compound  symmetry  case  measured  functional  calculated bandgap [eV]
orthorhombic Pd3Co  Cmmm  -  -  HSE06  0.00
orthorhombic Au2Ta  Immm  -  -  TM  0.00
3R-molybdenum diselenide  R3m  -  MoSe2 (R3m): optical gap 1.54 eV (nanostructure, 1 layer, photoluminescence)  HSE06+D3  1.47
monoclinic C20H18  C2  -  -  DSH  5.38
monoclinic HNiOCl  Cm  parallel spins  -  PBEsol  0.72
tetragonal Pd2TiZrSi2  P-4m2  -  -  DD-RSH-CAM  0.80
trigonal Sn2In3Ni4Sb  P3m1  -2.4% (0001) biaxial strain  -  r2SCAN-L  0.00
monoclinic BiInTlLaSe4  P2/m  -  -  HSE06  0.62
tetragonal SnZnMn6N2  P4/mmm  -  -  PBEsol+DMFT  0.00
tetragonal ZnBaSb2  P4/nmm  (001) in-plane biaxial strain of +2.4%, no out-of-plane cell relaxation  -  MS-B86bl  0.00
orthorhombic PbSn3Zn6Sr3Ge2  Fmm2  cell parameters taken from Sr3Zn6Ga3PbGe2  -  r2SCAN  0.00
triclinic InSbSe4  P-1  -  -  PBEsol+D3(BJ)  0.00